Calculated properties

[r2SCAN+U] strontium bismuth iron oxide (Sr2BiFeO5) (space group #36): distance to the next valence band of its spin = 0.00 eV
[r2SCAN+U] yttrium neptunium plutonium oxide (Y2NpPuO8) (space group #2): other spins edge below the valence band top = 0.70 eV, other spins edge above the conduction band bottom = 1.04 eV
[DFT-r2SCAN] manganese nickel germanide (Mn2NiGe) (space group #123): log moment slope with log volume = 0.78, hydrostatic bulk modulus = 116 GPa
[DFT-r2SCAN] Ba-Pd-Bi compound BaPd5Bi3 (space group #63): plasma frequency = 2.88 eV, rms Fermi velocity = 4.12 ×10⁵ m/s, resistivity times mean free path = 26.8 ×10⁻¹⁶ Ω m², lowest plasma frequency = 2.38 eV, highest plasma frequency = 3.41 eV, resistivity times mean free path along best axis = 21.0 ×10⁻¹⁶ Ω m²
[DFT-r2SCAN] BaIr2 (space group P6/mmm), 193Ir Mössbauer spectrum: isomer shift against Ir metal (Ir) = 2.70 mm/s
[DFT-r2SCAN] Mn-Fe-Pt compound MnFe3Pt12 (space group #123): magnetisation = 0.017 T, spin polarisation at Fermi level = -6 %
[DFT-r2SCAN] Ba-Rh-Zn compound Ba3Rh4Zn4 (space group #217): volume = 22.2 Å³/atom
[DFT-r2SCAN] Mg-Pt compound Mg2Pt (space group #140): interband ε2 (0.5 eV) = 44, interband ε2 (0.75 eV) = 23, interband ε2 (1 eV) = 26, interband ε2 (1.25 eV) = 17, interband ε2 (1.5 eV) = 12, interband ε2 (2 eV) = 8.2
[DFT-HSE06] ordered Hf0.25Zr0.75Si (space group #6): calculated band gap = 0.00 eV
[r2SCAN+rVV10] K-Sn-Bi compound K5SnBi3 (space group #14): volume = 39.7 Å³/atom [observed: volume 40.47 Å³/atom (diffraction)]
[DFT-r2SCAN] Sr-Cu-Ga compound SrCu2Ga (space group #59): mean Bader charge (Sr) = 1.35 e, mean Bader charge (Cu) = -0.47 e, mean Bader charge (Ga) = -0.41 e
[DFT-r2SCAN] B2Cs2O7Pu (space group #15): effective density of valence states at 300 K = 3e+20 per cm³, distance to the next valence band of its spin = 0.00 eV, distance to the valence top of the other spin = 0.44 eV